DFT results

crystal & space group & system & method & remark & result & experiment \\
\hline
BaMoRuAs2 & I-4m2, #119 & - & mBEEF & - & density of states within about 0.2 eV of the Fermi energy 0.831 states/eV per atom & - \\
Hf4N2AsTe & P-6m2, #187 & - & r2SCAN & - & density of states within about 0.2 eV of the Fermi energy 0.372 states/eV per atom & - \\
AgCuNi2O4 & P-6m2 & - & SCAN+rVV10 & - & density of states within about 0.2 eV of the Fermi energy 0.394 states/eV per atom; spin polarization near the Fermi level 100 %; maximum atom-resolved spin moment 1.076 Bohr magnetons & - \\
Ga4BAs3Sb2 & R3m, #160 & in the Al4BAs3Sb2 lattice & WC & - & density of states within about 0.2 eV of the Fermi energy 0.053 states/eV per atom & - \\
B31 NiSi & - & uniaxial [001] strain of -2% & PBEsol & - & density of states within about 0.2 eV of the Fermi energy 0.234 states/eV per atom; E_strain 2.146 meV atom⁻¹; uniaxial stress (tension positive) -2.963 GPa & - \\
RhSn & P63/mmc, #194 & in the RhBi lattice & PBEsol & - & density of states within about 0.2 eV of the Fermi energy 0.456 states/eV per atom; mean Fermi velocity ⟨vF⟩ 6.684 10⁵ m/s & - \\
Mg3Y2Hf & P4/mmm, #123 & - & PBEsol & - & density of states within about 0.2 eV of the Fermi energy 1.060 states/eV per atom; polycrystalline shear modulus in the Voigt-Reuss-Hill approximation 24.22 GPa; Hill-averaged Young's modulus 62.79 GPa; stiffness matrix element C11 64.09 GPa; stiffness matrix element C12 45.22 GPa; stiffness matrix element C13 46.75 GPa & - \\
Ca2CuNiGe2 & P-4m2, #115 & - & AM05 & - & density of states within about 0.2 eV of the Fermi energy 0.573 states/eV per atom & - \\
Ni5Ag & P4/mmm & on the lattice of Pd5Ag & HSE06 & doubtful: a control may not isolate what it is meant to, or may not be quite as described & density of states within about 0.2 eV of the Fermi energy 0.475 states/eV per atom; spin polarization near the Fermi level -51.97 %; maximum atom-resolved spin moment 1.168 Bohr magnetons & - \\
CaF2-type NiSi2 & - & -2.25% (110) biaxial strain & HISS & - & density of states within about 0.2 eV of the Fermi energy 0.208 states/eV per atom; mean Fermi velocity ⟨vF⟩ 7.628 10⁵ m/s; E_strain 8.639 meV atom⁻¹; average in-plane stress (σxx + σyy)/2 (tensile > 0) -5.577 GPa & - \\
TiTe2 & P63mc & +4.5% biaxial strain in the (0001) plane & LDA & - & density of states within about 0.2 eV of the Fermi energy 0.543 states/eV per atom; E_strain 29.95 meV atom⁻¹; average in-plane stress (σxx + σyy)/2 (tensile > 0) 3.841 GPa & - \\
PtNi & R-3m, #166 & in the CuNi lattice & HSE06 & - & density of states within about 0.2 eV of the Fermi energy 0.206 states/eV per atom; spin polarization near the Fermi level 19.29 %; maximum atom-resolved spin moment 1.136 Bohr magnetons & unstrained Ni0.5Pt0.5 (alloy, Fm-3m): ordered moment = 0.28 μB (for Ni, magnetic diffuse neutron scattering) \\
L1₂-ordered Pt3Ag & - & +0.8% (001) biaxial strain & SCAN & doubtful & density of states within about 0.2 eV of the Fermi energy 0.838 states/eV per atom & - \\
PtCd2 & Cmcm, #63 & in the PtAg2 lattice & rSCAN & - & density of states within about 0.2 eV of the Fermi energy 0.294 states/eV per atom & - \\
YCu4Ag & F-43m, #216 & - & vdW-DF3-opt1 & - & density of states within about 0.2 eV of the Fermi energy 0.576 states/eV per atom & - \\
HfWC & P31m & - & optPBE-vdW & - & density of states within about 0.2 eV of the Fermi energy 0.480 states/eV per atom & - \\
InSnSb2 & Cmmm, #65 & in the AuSnSb2 lattice & HISS & - & density of states within about 0.2 eV of the Fermi energy 0.418 states/eV per atom & - \\
Zr2TiCu & P4/mmm, #123 & - & HSE06 & - & density of states within about 0.2 eV of the Fermi energy 0.546 states/eV per atom; mean Fermi velocity ⟨vF⟩ 3.420 10⁵ m/s & - \\
BaTiP2 & R-3m, #166 & in the BaZrP2 lattice & HSE06 & - & density of states within about 0.2 eV of the Fermi energy 0.121 states/eV per atom & - \\
Y3Pt2NiGa3 & P-62m, #189 & - & r2SCAN & doubtful & density of states within about 0.2 eV of the Fermi energy 0.691 states/eV per atom & - \\
TiSn2Se6 & C2/m, #12 & - & r²SCAN+rVV10 & - & density of states within about 0.2 eV of the Fermi energy 0.115 states/eV per atom & - \\
MgWRh2 & P4/mmm, #123 & - & optB86b-vdW & - & density of states within about 0.2 eV of the Fermi energy 0.606 states/eV per atom; mean Fermi velocity ⟨vF⟩ 5.607 10⁵ m/s & - \\
Ca2HfNbN4 & P2/m, #10 & - & WC & - & density of states within about 0.2 eV of the Fermi energy 0.220 states/eV per atom & - \\
Rb2PdF5 & P4/mmm & -1.2% biaxial strain in the (100) plane & HSE06 & - & density of states within about 0.2 eV of the Fermi energy 0.053 states/eV per atom; E_strain 1.451 meV atom⁻¹; average in-plane stress (σxx + σyy)/2 (tensile > 0) -0.989 GPa & - \\
TaPd & P4/mmm, #123 & - & WC & - & density of states within about 0.2 eV of the Fermi energy 0.745 states/eV per atom; mean Fermi velocity ⟨vF⟩ 5.181 10⁵ m/s; polycrystalline shear modulus in the Voigt-Reuss-Hill approximation 81.22 GPa; Hill-averaged Young's modulus 218.6 GPa; stiffness matrix element C11 415.2 GPa; stiffness matrix element C12 114.9 GPa & - \\
TaSnS3Te & P3m1, #156 & - & HSE06+D3(BJ) & - & density of states within about 0.2 eV of the Fermi energy 0.412 states/eV per atom & - \\
Fe2AlSi & P4/mmm, #123 & - & MS-B86bl & - & density of states within about 0.2 eV of the Fermi energy 0.821 states/eV per atom; mean Fermi velocity ⟨vF⟩ 2.786 10⁵ m/s & - \\
Co3In2B2 & Cmmm & - & OFR2 & - & density of states within about 0.2 eV of the Fermi energy 0.593 states/eV per atom; spin polarization near the Fermi level -13.46 %; maximum atom-resolved spin moment 0.300 Bohr magnetons & - \\
CaAg2Ga3 & P6/mmm & on the lattice of CaCu2Ga3 & WC & - & density of states within about 0.2 eV of the Fermi energy 0.235 states/eV per atom & - \\
Ba2SrRuSe6 & R-3, #148 & - & PBEsol+SOC & - & density of states within about 0.2 eV of the Fermi energy 0.831 states/eV per atom; maximum atom-resolved spin moment 1.036 Bohr magnetons; largest magnitude of the atomic orbital moment μL 0.061 Bohr magnetons & - \\
LaOs2Al2B & P4/mmm, #123 & - & PBEsol & - & density of states within about 0.2 eV of the Fermi energy 0.340 states/eV per atom; polycrystalline shear modulus in the Voigt-Reuss-Hill approximation 108.8 GPa; Hill-averaged Young's modulus 266.3 GPa; stiffness matrix element C11 394.2 GPa; stiffness matrix element C12 96.57 GPa; stiffness matrix element C13 60.40 GPa & - \\
Ca2AuPd & P4/mmm, #123 & - & HSE06 & - & density of states within about 0.2 eV of the Fermi energy 0.316 states/eV per atom; mean Fermi velocity ⟨vF⟩ 8.608 10⁵ m/s; polycrystalline shear modulus in the Voigt-Reuss-Hill approximation 24.92 GPa; Hill-averaged Young's modulus 64.46 GPa; stiffness matrix element C11 84.86 GPa; stiffness matrix element C12 33.37 GPa & - \\